First-principles data

HSE06 run on rhombohedral In₅Al₂P₄As₃ (R3m) finished: calculated bandgap = 1.26 eV
HSE06 run on tetragonal TiAg₅ (P4/mmm) finished: calculated bandgap = 0.00 eV
rSCAN run on trigonal Ta₂ZrWC₂ (P3m1) finished: calculated bandgap = 0.00 eV
HSE06 run on orthorhombic AlSbO₄ (Cmmm) finished: calculated bandgap = 3.94 eV
r²SCAN+rVV10 run on Cu2Sb-type MnAlGe, +1% biaxial strain in the (110) plane finished: calculated bandgap = 0.00 eV; vs measured: unstrained MnAlGe (P4/nmm): band gap = 0 eV (metallic, no gap)
HSE06 run on rhombohedral B₅P₃AsSb (R3m), +3.6% shear strain between [1-100] and [0001] finished: calculated bandgap = 0.55 eV
r2SCAN run on rhombohedral Sc₂InAlN₄ (R3m) finished: calculated bandgap = 1.37 eV
HSE06 run on rhombohedral GeAs₂Te₄ (R3̄m) finished: calculated bandgap = 0.47 eV